Zr2PbBaO6 (I4mm, No. 107) by MACE-MPA-0 (machine-learned potential) → volume 15.3 Å³ per atom
GeSiO4 (P63) by DFT-PBEsol → volume 16.6 Å³ per atom
GaIn2As3 (P3m1, No. 156) by DFT-PBEsol → volume 26.4 Å³ per atom
Al5Co4NbTi2 (Pm, No. 6), ε_biax = -2.25% in the (100) plane by MACE-MPA-0 (machine-learned potential) → volume 13.4 Å³ per atom
tin carbide (SnC) (P63mc, No. 186), uniaxial strain ∥ [1-100]: -1.5% by DFT-PBEsol → volume 15.7 Å³ per atom
Sn5Sb (Cm, No. 8) by PET-OMAD-S (machine-learned potential) → volume 27.1 Å³ per atom
rutile tungsten dioxide (P42/mnm, No. 136) by DFT-PBE → volume 11.2 Å³ per atom; vs observed: WO2 (P21/c): volume 11.09 Å³/atom (diffraction)
Ga4Cr (C2/m, No. 12), ε_biax = +2% in the (001) plane by PET-OMat-S (machine-learned potential) (remark: doubtful: it relaxed to a cell whose proportions differ from the given one's by over 8%) → volume 15.5 Å³ per atom